Calculated properties

Crystal  Space group  Case  measured  Method  Remark  Result
Li₃PSSe₃  Cm  -  -  optB88-vdW  -  lowest optical phonon frequency at Γ (imaginary shown as negative) 55.71 1/cm
In₂Ga₂As₃Sb  P3m1  (0001)-plane biaxial strain: +1%, cell clamped out of plane  -  DFT-PBEsol  -  lowest optical phonon frequency at Γ (imaginary shown as negative) 28.86 1/cm
Li₂CrOF₅  Cm  -  -  DFT (r2SCAN)  -  atomic volume 11.1 Å3/atom
HfV₂O₄  Imma  -  -  DFT-PBEsol  -  theoretical smallest direct gap 0.516 eV
ScAl₄P₅  I4̄  -  -  GW (G₀W₀@r2SCAN)  -  theoretical E_gap 2.67 eV
MgZrN₂  I4₁/amd  -  -  hybrid DFT (HSE06)  -  theoretical E_gap 1.61 eV
VCr₂  C2/m  -  -  SevenNet-0 (machine-learned potential)  doubtful: it relaxed to a cell whose proportions differ from the given one's by over 8%  lowest optical phonon frequency at Γ (imaginary shown as negative) 168.9 1/cm
AuPbSb  F4̄3m  -  -  WC  doubtful  density of states within about 0.4 eV of the Fermi energy 0.336 states/eV per atom
In₃AlN₃Sb  Cm  -  -  PET-OMat-S (machine-learned potential)  -  heat of formation 0.00 eV per atom
Cd₃Hg₃Se₂Te₄  Cm  -1.2% axial strain in the [010] direction  -  hybrid DFT (HSE06)  -  theoretical smallest direct gap 0.593 eV
CsMg₄As₃  P4/mmm  -  -  DFT (LDA)  doubtful: it includes the strain energy of another functional's geometry  heat of formation -0.68 eV per atom
AcSCl  F4̄3m  +1% biaxial strain parallel to (111)  -  hybrid DFT (HSE06)  -  theoretical E_gap 4.75 eV
VS (vanadium(II) sulfide)  Cm  -  VS (P63/mmc): volume = 14.21 Å³/atom (diffraction)  PET-OMat-S (machine-learned potential)  -  atomic volume 14.2 Å3/atom
YMoC2  P63/mmc  -  -  r2SCAN+SOC  -  density of states within about 0.2 eV of the Fermi energy 0.413 states/eV per atom
ZnGa₂S₂Te₂  C2  -  -  DFT (LDA)  -  lowest optical phonon frequency at Γ (imaginary shown as negative) 66.66 1/cm
Cu₂MoBr₆  R3̄  -  -  DFT-PBEsol  -  density of states within about 0.2 eV of the Fermi energy 0.516 states/eV per atom; DOS spin polarization near E_F 99.27 %; largest atomic spin magnetic moment 2.260 μB
TaHfMo₂P₄  Pmm2  -  -  DFT-PBEsol  -  atomic volume 15.2 Å3/atom
Pb₂Sn₂SeS₂Te  Pmmm  -  -  DFT (r2SCAN)  doubtful: the cell and its end members may not have kept one structure  mixing enthalpy with respect to Pmmm Pb₂Sn₂Se₃Te and Pmmm Pb₂Sn₂S₃Te 10.14 meV atom⁻¹
Na₂Fe₂OSe₂  I4/mmm  -  -  DFT (r2SCAN)  -  lowest optical phonon frequency at Γ (imaginary shown as negative) 77.01 1/cm
Ti₄PdAg  Cmmm  -  -  WC  -  density of states within about 0.2 eV of the Fermi energy 0.595 states/eV per atom
LiScC  F4̄3m  -  -  TASK  -  electron band mass 0.85 m_e
Al3PAs2  Imm2  -  -  AFQMC  -  cohesive energy per atom 4.045 eV per atom
TiIr₂Ga  Fm3̄m  -  -  hybrid DFT (HSE06)  without LO-TO splitting  highest-frequency Γ mode without LO–TO splitting 252 1/cm
Au2CuSbS4  I-42m  on the lattice of Ag2CuSbS4  -  PET-OMAD-S (machine-learned potential)  without LO-TO splitting  highest-frequency Γ mode without LO–TO splitting 283 1/cm
SnSi₆C  P4̄2m  -  -  DFT-PBEsol  -  lowest optical phonon frequency at Γ (imaginary shown as negative) 62.18 1/cm
RhAsSe  Pca2₁  -  -  DFT-PBEsol  -  elastic-constant Debye temperature T_D 420.8 K
La2Ge2Te  R-3m  -  -  PET-OMAD-S (machine-learned potential)  -  heat of formation -1.08 eV per atom
Ba5SrZrO8  Immm  -  -  DFT (r2SCAN)  -  mean interatomic distance between barium and its 6 nearest neighbouring atoms 2.714 Å
ScPt₂Ag  I4/mmm  keeping the ScPt₂Zn lattice  -  DFT-PBEsol  -  density of states within about 0.2 eV of the Fermi energy 0.312 states/eV per atom; average Fermi velocity 6.333 10⁵ m/s; directionally averaged bare plasma frequency 4.907 eV; in-plane Drude plasma frequency 4.590 eV; free-carrier plasma energy in the c direction 5.487 eV; product of resistivity and electron mean free path, averaged over directions 14.59 10⁻¹⁶ Ω m²
In₄N₂PAs  I4̄  (001)-plane biaxial strain: +3%, cell clamped out of plane  -  hybrid DFT (HSE06)  -  energy difference ΔE with respect to the unstrained lattice 22.73 meV atom⁻¹; average in-plane stress (σ_xx + σ_yy)/2 (tensile > 0) 5.174 GPa
Al₃B₂As₅  Imm2  keeping the Al₃B₂P₅ lattice  -  DFT (r2SCAN)  -  average nearest-neighbor distance ⟨d_NN⟩ 2.144 Å; mean first-shell distance at the As site 2.179 Å
In₂SnS  I4̄2d  +1.5% axial strain in the [110] direction  -  PET-OMat-S (machine-learned potential)  -  lowest optical phonon frequency at Γ (imaginary shown as negative) 32.99 1/cm